With optB88-vdW, we obtain for CrSn2 [I4/mmm] a softest optical mode frequency at q = 0 (negative if unstable) of 122.9 1/cm.
With DFT-r2SCAN, we obtain for NaSrAlH6 [F-43m, cubic] (+3% shear deformation between [001] and [110]) a softest optical mode frequency at q = 0 (negative if unstable) of -117.9 1/cm, a mean high-frequency relative permittivity of 3.568 and a long-wavelength index of refraction (isotropic average) of 1.889.
With PET-OMat-S (machine-learned potential), we obtain for MgY2Ni2 [Immm] (at 1.5 GPa) a softest optical mode frequency at q = 0 (negative if unstable) of 126.1 1/cm.
With PET-OMAD-S (machine-learned potential), we obtain for white tin (elemental tin) a softest optical mode frequency at q = 0 (negative if unstable) of 40.59 1/cm.
With optPBE-vdW, we obtain for NbVAu2 [P4/mmm, tetragonal] ((110)-plane biaxial strain: +1.5%) a softest optical mode frequency at q = 0 (negative if unstable) of 66.30 1/cm.
Calculations on SrCa4CdSe6 [C2/m, monoclinic] with PET-OMAD-S (machine-learned potential) yield a softest optical mode frequency at q = 0 (negative if unstable) of 57.91 1/cm.
With HSE12, we obtain for Sr2CuS3 [Immm, orthorhombic] a softest optical mode frequency at q = 0 (negative if unstable) of 75.69 1/cm.
With DFT-HSE06, we obtain for KLa2NbO6 [C2/m, monoclinic] ((010)-plane biaxial strain: -1.5%) a softest optical mode frequency at q = 0 (negative if unstable) of 96.25 1/cm.
With DFT-PBEsol, we obtain for MnRu3Ga2 [P-3m1, trigonal] a softest optical mode frequency at q = 0 (negative if unstable) of 150.1 1/cm.
Calculations on wurtzite cadmium(II) selenide [P6_3mc, hexagonal] with DFT-PBEsol yield a softest optical mode frequency at q = 0 (negative if unstable) of 29.81 1/cm, an average lattice thermal conductivity at 300 K of 7.599 W m-1 K-1, an in-plane (⊥ c) lattice thermal conductivity at 300 K of 7.316 W m-1 K-1, a lattice thermal conductivity κL along c at 300 K of 8.167 W m-1 K-1 and an isotopically pure lattice thermal conductivity κ_pure at 300 K, averaged over x, y and z of 7.815 W m-1 K-1. Experiment gives it a thermal conductivity of 7.498 W/(m K) (295 K, photopyroelectric diffusivity and effusivity), a thermal conductivity of 6.2 W/(m K) (hexagonal, point group 6mm, single crystal, in the basal plane, 293 K) and a thermal conductivity of 6.9 W/(m K) (hexagonal, point group 6mm, single crystal, along c, 293 K).
With DFT-PBEsol, we obtain for KLaHf2O6 [C2/m, monoclinic] a softest optical mode frequency at q = 0 (negative if unstable) of -26.55 1/cm, a mean high-frequency relative permittivity of 3.357 and a long-wavelength index of refraction (isotropic average) of 1.832.
With DFT-r2SCAN, we obtain for Mg4ZnCdS6 [C2/m, monoclinic] a softest optical mode frequency at q = 0 (negative if unstable) of 63.49 1/cm, a mean high-frequency relative permittivity of 5.741 and a long-wavelength index of refraction (isotropic average) of 2.396.
With DFT-PBEsol, we obtain for ordered Zr0.75Ti0.25O2 [P-43m, cubic] a softest optical mode frequency at q = 0 (negative if unstable) of 141.6 1/cm.
With DFT-PBEsol, we obtain for Li2Mg2SbBi [P4mm, tetragonal] a softest optical mode frequency at q = 0 (negative if unstable) of 58.48 1/cm.
Calculations on Pb6CdSTe6 [R3m] (+0.75% biaxial strain in the (0001) plane) with DFT-PBEsol yield a softest optical mode frequency at q = 0 (negative if unstable) of 23.37 1/cm.
With PET-OMAD-S (machine-learned potential), we obtain for ordered InP0.25Sb0.75 [R3m, rhombohedral] a softest optical mode frequency at q = 0 (negative if unstable) of 29.89 1/cm.
With DFT-r2SCAN, we obtain for Cd2OSe [I-42d, tetragonal] a softest optical mode frequency at q = 0 (negative if unstable) of 46.70 1/cm.
Calculations on Mg3ZnSe2Te2 [Amm2] with DFT-PBEsol yield a softest optical mode frequency at q = 0 (negative if unstable) of 38.06 1/cm, a mean high-frequency relative permittivity of 5.966 and a long-wavelength index of refraction (isotropic average) of 2.443.
With PET-OMAD-S+D3(BJ) (machine-learned potential), we obtain for LaTeCl [P63mc] a softest optical mode frequency at q = 0 (negative if unstable) of 59.06 1/cm, an average lattice thermal conductivity at 300 K of 1.951 W m-1 K-1, an in-plane (⊥ c) lattice thermal conductivity at 300 K of 2.012 W m-1 K-1, a lattice thermal conductivity κL along c at 300 K of 1.828 W m-1 K-1 and an isotopically pure lattice thermal conductivity κ_pure at 300 K, averaged over x, y and z of 1.968 W m-1 K-1.
With PET-OMat-S (machine-learned potential), we obtain for In2AlGaAs2Sb2 [Pm] (on the lattice of In2AlGaP2Sb2) a softest optical mode frequency at q = 0 (negative if unstable) of 37.64 1/cm.
With PET-OMAD-S (machine-learned potential), we obtain for Sr3PBr3 [Pm-3m, cubic] a softest optical mode frequency at q = 0 (negative if unstable) of 26.08 1/cm.
Calculations on ordered Ta0.5Nb0.5PtZn4 [C2/m, monoclinic] with DFT-PBEsol yield a softest optical mode frequency at q = 0 (negative if unstable) of -62.32 1/cm.
With MACE-MPA-0 (machine-learned potential), we obtain for NbNi2 [Fd-3m, cubic] a softest optical mode frequency at q = 0 (negative if unstable) of 69.27 1/cm.
Calculations on cassiterite (tin(IV) oxide) ((100)-plane biaxial strain: +0.75%) with HISS yield a softest optical mode frequency at q = 0 (negative if unstable) of 144.3 1/cm.